Simulation summary

Within PBEsol, InIrRuHf (#216) is found to have a magnetization M of 0.0 Bohr magnetons per atom.

TiPaLaN$_{3}$ (#44) was studied in r2SCAN (remark: the magnetic order is undecided), where its magnetization M equals 0.1 Bohr magnetons per atom.

Within an optimally tuned hybrid with spin-orbit coupling, Zn3BeAl8O16 (P-4m2) is found to have a computed band gap of 8.1 eV.

Within HSE06, V$_{7}$La$_{24}$BO$_{48}$ (#6) is found to have an atomic volume of 16 Å³/atom.

The (0001) surface of CaCoSc2SbI4 (R3m) (no spin) was studied in r²SCAN+rVV10, where its surface formation energy equals 0.1 J/m^2.

a SnNi$_{2}$Y$_{2}$(112) slab (#71) was studied in r2SCAN (remark: on (112), next to Ni and Y), where its DFT-r2SCAN energy of side-by-side CH$_{4}$ dissociation products equals -0.22 eV.

A neutral O vacancy defect in Ti$_{9}$Ni$_{7}$O$_{24}$ (#146) was studied in r2SCAN, where its total magnetic moment change ΔM upon vacancy formation equals 0.00 μ_B.

Mg$_{2}$PN$_{3}$ (#136) was studied in r2SCAN, where its mass density equals 2.96 g/cm³, its E$_{compound}$ − E$_{competing}$ phases equals 66 meV/atom and its cohesive energy equals 4.59 eV atom⁻¹.

MnTi7O16 (P21/m) was studied in r2SCAN, where its incompressibility equals 196 GPa.

AlRbTe$_{2}$ (#140) was studied in r²SCAN+rVV10, where its enthalpy of formation equals -1.0 eV atom⁻¹.

AlNi$_{5}$Mn$_{2}$ (#123) was studied in r2SCAN, where its enthalpy of formation equals -0.3 eV atom⁻¹.

Within r2SCAN, a WNb$_{2}$C$_{3}$(10$\bar{1}$0) slab (#189) is found to have a work function of 4.1 eV.

CuPt$_{2}$NiFe$_{2}$ (#43) was studied in r2SCAN, where its mass density equals 13.33 g/cm³, its E$_{compound}$ − E$_{competing}$ phases equals 49 meV/atom, its cohesive energy equals 5.09 eV atom⁻¹ and its total DOS at the Fermi energy equals 0.56 per eV per atom.

Within HSE06, Cs2Rb3Sr2Ta2O8F3 (C2) is found to have a computed band gap of 5.1 eV.

Ag$_{3}$SiTe$_{3}$ (#147) was studied in r²SCAN+rVV10, where its magnetization M equals 0.0 Bohr magnetons per atom.

Within r²SCAN+rVV10, AlSb (F-43m) is found to have an atomic volume of 29 Å³/atom. Measurements on it find a volume of 28.86 Å³/atom (diffraction).